Simulation summary

| compound | symmetry | case | experiment | functional | result |
|---|---|---|---|---|---|
| W₄As₃Te₂Br₃ | No. 6 | - | - | r²SCAN+rVV10 | near-Fermi-level density of states (DOS, window half-width ≈ 0.4 eV) 0.462 states/eV per atom |
| TiGe | No. 216 | - | - | PBEsol | calculated electronic band gap 0.2 eV |
| wurtzite cadmium selenide | No. 186 | - | hole mass 0.63 m_e (wurtzite, density-of-states, valence band v1) | r²SCAN | hole conductivity effective mass (directional harmonic mean) 0.268 m_e |
| monoclinic hafnium oxide | - | - | Debye temperature 484 K (polycrystal, from elastic constants, from sonic-resonance elastic moduli) | PBE | aggregate shear-wave velocity VS 3.105 km s⁻¹; θD from elastic constants 452.9 K |
| rhombohedral antimony | No. 166 | - | volume 30.21 Å³/atom (299 K, diffraction) | PBE+rVV10L | atomic volume 31 Å³ per atom |
| ZrGe₂WO₈ | No. 35 | - | - | PBEsol | atomic volume 11 Å³ per atom |
| Cd₂Ti₂P₃Cl₃ | No. 12 | 1.5 GPa | - | PBE+D3(BJ) | lattice constant a 16.90 angstrom; unit-cell edge length b 3.559 angstrom; lattice parameter c 6.566 angstrom; ρ_calc 4.403 g/cm^3; avg. NN distance rNN 2.475 angstrom; minimum first-shell distance around P 2.366 angstrom |
| ordered Mg₀.₃₇₅Zn₀.₆₂₅O | No. 38 | - | - | r²SCAN | calculated Eg (direct) 2.162 eV |